{"formula": "tetragonal NaMn2O4", "sg": "P4122", "xc": "r2SCAN meta-GGA", "crystal density [g cm⁻³]": 4.25, "energy of cohesion [eV/atom]": 4.72}
{"formula": "tetragonal manganese(II) metavanadate", "sg": "I4/mmm", "xc": "DFT (PBE)", "volume per atom [Å3/atom]": 28.1, "experiment": "MnV2O6 (C2/m): volume = 11.39 Å³/atom (diffraction)"}
{"formula": "monoclinic Tm2NiSiO6", "sg": "P21/c", "xc": "DFT (PBE)", "remark": "4f moments left out", "maximum on-site magnetic moment [Bohr magnetons]": 1.55, "saturation magnetic polarisation Js [T]": 0.23, "magnetic energy difference ΔE = E_other − EFM (lowest-energy other order) [meV per magnetic atom]": 0.0}
{"formula": "MoBr2Cl", "sg": "Fddd", "case": "element: Mo", "xc": "r2SCAN+U+V (U and V by linear response)", "energy gap at the r²SCAN+U+V level [eV]": 3.66}
{"formula": "ThSiS", "sg": "P4/nmm", "xc": "DFT (PBE)", "volume per atom [Å3/atom]": 22.0}
{"formula": "orthorhombic FeScTiS4", "sg": "Imma", "xc": "r2SCAN meta-GGA", "volume per atom [Å3/atom]": 19.6}
{"formula": "orthorhombic ScTiSi2", "sg": "Pbcm", "xc": "r2SCAN meta-GGA", "magnetic moment per atom [μB per atom]": 0.00}
{"formula": "tetragonal Mo2NF5", "sg": "P4/mmm", "xc": "r2SCAN meta-GGA", "magnetic moment per atom [μB per atom]": 0.00}
{"formula": "monoclinic LiHo(CN2)2", "sg": "C2/m", "xc": "r2SCAN+rVV10", "volume per atom [Å3/atom]": 12.3}
{"formula": "tetragonal Na2IrP", "sg": "P4/nmm", "xc": "r2SCAN meta-GGA", "E_form [eV/atom]": -0.43}
{"formula": "hexagonal Mn6NiSb6", "sg": "P-62m", "xc": "r2SCAN meta-GGA", "crystal density [g cm⁻³]": 7.07, "energy relative to competing phases [meV per atom]": 65, "energy of cohesion [eV/atom]": 3.23, "density of states at the Fermi energy [per eV per atom]": 0.41}
{"formula": "rhombohedral silver bismuth sulphide", "sg": "R-3m", "xc": "r2SCAN meta-GGA", "crystal density [g cm⁻³]": 7.11, "energy relative to competing phases [meV per atom]": 10, "energy of cohesion [eV/atom]": 3.08, "experiment": "AgBiS2 (matildite, P-3m1): density = 6.99 g/cm³ (calculated from cell, X-ray)"}
{"formula": "zinc-blende cadmium(II) telluride", "xc": "HSE06+D3", "volume per atom [Å3/atom]": 33.7, "experiment": "volume = 34.01 Å³/atom (diffraction)"}
{"formula": "tetragonal Sr2TiVO6", "sg": "P4/mmm", "case": "double counting: following, kelvin: 600", "xc": "PBEsol+DMFT at 600 K, paramagnetic", "Eg (DMFT, paramagnetic) [eV]": 0.0, "DMFT mass enhancement 1/Z": 1.9, "Sommerfeld constant per formula unit calculated within DMFT [mJ/(mol K²)]": 19.6, "max. long-lived local moment mz (DMFT, PM phase) [Bohr magnetons]": 0.6, "largest unscreened (instantaneous) local moment along one axis within DMFT [Bohr magnetons]": 1.58}
{"formula": "tetragonal CsAgMgSe2", "sg": "I-4m2", "xc": "HSEsol", "volume per atom [Å3/atom]": 27.5}
{"formula": "tetragonal CoFeN2", "sg": "I-42d", "xc": "r2SCAN meta-GGA", "G [GPa]": 50, "elastic modulus [GPa]": 135}
{"formula": "tetragonal KCd2TlSn", "sg": "P4/nmm", "xc": "r2SCAN meta-GGA", "crystal density [g cm⁻³]": 6.56, "energy relative to competing phases [meV per atom]": 38, "energy of cohesion [eV/atom]": 1.79, "density of states at the Fermi energy [per eV per atom]": 0.43}
{"formula": "cubic AgBa2ReO6", "sg": "Fm-3m", "xc": "DFT (PBE)", "volume per atom [Å3/atom]": 15.5}
{"formula": "AgCuSe", "sg": "P212121", "xc": "r2SCAN+rVV10", "calculated band-gap energy [eV]": 0.30}
{"formula": "orthorhombic LiSiP", "sg": "Cmcm", "xc": "LAK", "calculated band-gap energy [eV]": 0.00}
{"formula": "trigonal CaZn2As2", "sg": "P-3m1", "xc": "r2SCAN meta-GGA", "crystal density [g cm⁻³]": 5.12, "energy relative to competing phases [meV per atom]": -95, "energy of cohesion [eV/atom]": 2.96, "experiment": "density = 5.06 g/cm³ (CaAl2Si2 type, X-ray density, X-ray diffraction)"}
{"formula": "tetragonal Cs2Cu2TiSe4", "sg": "P42/mcm", "xc": "HSEsol", "calculated lowest direct bandgap [eV]": 2.69, "crystal density [g cm⁻³]": 5.22, "energy relative to competing phases [meV per atom]": -59}
{"formula": "tetragonal MoBeSi", "sg": "P4/nmm", "xc": "DFT (PBE)", "magnetic moment per atom [μB per atom]": 0.00}
{"formula": "tetragonal NpRh2Al2", "sg": "I4/mmm", "xc": "DFT (PBE)", "volume per atom [Å3/atom]": 18.2}
{"formula": "hexagonal ScRh6As4", "sg": "P-6m2", "xc": "r2SCAN meta-GGA", "magnetic moment per atom [μB per atom]": 0.00}
{"formula": "BaCaMn2O6", "sg": "C2221", "xc": "r2SCAN+U", "magnetic moment per atom [μB per atom]": 0.00}
{"formula": "monoclinic Y2Mn3IrSi4", "sg": "C2/m", "xc": "DFT (PBE)", "maximum on-site magnetic moment [Bohr magnetons]": 2.00, "saturation magnetic polarisation Js [T]": 0.00, "Fermi-level spin polarization magnitude [%]": 0.0, "magnetic energy difference ΔE = E_other − EFM (lowest-energy other order) [meV per magnetic atom]": -11}
{"formula": "tetragonal BaRu2Sb2", "sg": "I4/mmm", "xc": "r2SCAN+rVV10", "crystal density [g cm⁻³]": 8.04, "energy relative to competing phases [meV per atom]": 58, "energy of cohesion [eV/atom]": 4.76, "density of states at the Fermi energy [per eV per atom]": 0.32}
{"formula": "rhombohedral CoPtH2", "sg": "R-3m", "xc": "r2SCAN meta-GGA", "crystal density [g cm⁻³]": 12.59, "energy relative to competing phases [meV per atom]": 97, "energy of cohesion [eV/atom]": 3.74, "density of states at the Fermi energy [per eV per atom]": 0.19}
{"formula": "tetragonal Sr3Ag2Zn4Ga6", "sg": "I4/mmm", "xc": "r2SCAN meta-GGA", "crystal density [g cm⁻³]": 6.21, "energy of cohesion [eV/atom]": 2.65, "density of states at the Fermi energy [per eV per atom]": 0.376}
{"formula": "orthorhombic ThCrH8", "sg": "Amm2", "xc": "r2SCAN meta-GGA", "magnetic energy difference ΔE = E_other − EFM (lowest-energy other order) [meV per magnetic atom]": 17}
{"formula": "hexagonal Ca2Ag3Pb", "sg": "P-6m2", "xc": "r2SCAN meta-GGA", "bulk modulus B [GPa]": 48}